| formula | space group | system | theory | remark | formation energy from the elements [eV/atom] | measured |
|---|---|---|---|---|---|---|
| HfTaC2 | Cm, no. 8 | - | PBE | - | -0.8 | - |
| Ni3CuAl4 | P4/mmm | - | PET-OMat-S (machine-learned potential) | - | -0.6 | - |
| Sc5AlN6 | C2/m, no. 12 | - | MACE-MPA-0 (machine-learned potential) | - | -1.8 | - |
| TiIrSi2 | P4/mmm, no. 123 | - | PBE | - | -0.5 | - |
| Tl2Pb2FeO6 | I4/mmm, no. 139 | - | r2SCAN | doubtful: it includes the strain energy of another functional's geometry | -1.0 | - |
| Rb6NiGe2O8 | P-1, no. 2 | - | PBE+U | - | -1.9 | - |
| VNbC2 | R-3m, no. 166 | - | PBE | doubtful: it includes the strain energy of another functional's geometry | -0.5 | - |
| Cs2HgGeBr6 | P4/mmm, no. 123 | - | PBEsol | - | -1.2 | - |
| TiAg | P4/nmm, no. 129 | - | PBE | doubtful: it includes the strain energy of another functional's geometry | 0.0 | formation enthalpy = -3.199 kJ/mol, or -0.01658 eV/atom (powder, direct synthesis calorimetry) |
| 1T-FeCl2 | P-3m1 | started as C2/m | r2SCAN+rVV10 | doubtful: it includes the strain energy of another functional's geometry | -1.1 | FeCl2 (R-3m): formation enthalpy = -341.8 kJ/mol, or -1.181 eV/atom (298 K, review of thermochemical data) |
| CSi3O8 | Cmmm, no. 65 | - | PBE+D3(BJ) | - | -1.8 | - |
| Mg2Sb | Fm-3m | - | SevenNet-0 (machine-learned potential) | - | -0.2 | - |
| YGaO3 | R-3c, no. 167 | - | WC | doubtful: it includes the strain energy of another functional's geometry | -2.7 | - |
| Sr2HfTiO6 | P4/mmm, no. 123 | - | r2SCAN | doubtful: it includes the strain energy of another functional's geometry | -3.6 | - |
| Y5InN6 | C2/m, no. 12 | - | SCAN | doubtful: it includes the strain energy of another functional's geometry | -1.7 | - |
| ScNbP2I2 | Pm | - | PET-OMAD-S+D3(BJ) (machine-learned potential) | - | -0.8 | - |
| Sc3La | Fm-3m, no. 225 | - | r2SCAN | - | 0.1 | - |
| monoclinic zinc tungstate | - | - | r2SCAN | doubtful: it includes the strain energy of another functional's geometry | -2.1 | formation enthalpy = -293 kcal/mol (298 K) |
| MgHgBe3S5 | R3m | - | PET-OMat-S (machine-learned potential) | - | -0.8 | - |
| Y4AgHg2In | R-3m, no. 166 | - | optB88-vdW | doubtful: it includes the strain energy of another functional's geometry | -0.5 | - |
| Ca3BAsO3 | P6_3/mmc, no. 194 | - | MACE-MPA-0 (machine-learned potential) | - | -2.5 | - |
| triiron silicide (Fe3Si) | Pm-3n, no. 223 | - | PBEsol | doubtful: it includes the strain energy of another functional's geometry | -0.3 | Fe3Si (Fm-3m): formation enthalpy = -0.2428 eV/atom |
| CdCu3O4 | Pm, no. 6 | - | PBEsol | doubtful | -0.6 | - |
| AlH2F | P4/mmm, no. 123 | - | PBE | - | -1.1 | - |
| TiSiO4 | Pmc21 | - | MACE-MPA-0 (machine-learned potential) | - | -3.1 | - |
| CaSrHf2O6 | Amm2 | - | LDA | - | -3.7 | - |
| BaRu2Bi2 | I4/mmm, no. 139 | - | revPBE | - | 0.0 | - |
| orthorhombic SiSe2 | Ibam | - | rev-vdW-DF2 | doubtful | -0.4 | formation enthalpy = -180 kJ/mol (298 K, thermochemical tables) |
| B3AlN2P2 | P3m1 | - | PBEsol | - | -0.5 | - |
| SiIn | P6_3mc, no. 186 | - | r2SCAN+D3(BJ) | doubtful: it includes the strain energy of another functional's geometry | 0.5 | - |
| Hg5S4Se | I-4m2, no. 119 | - | r2SCAN | - | -0.2 | - |
| Ga2Sn | P6_3/mmc, no. 194 | - | PBEsol | - | 0.0 | - |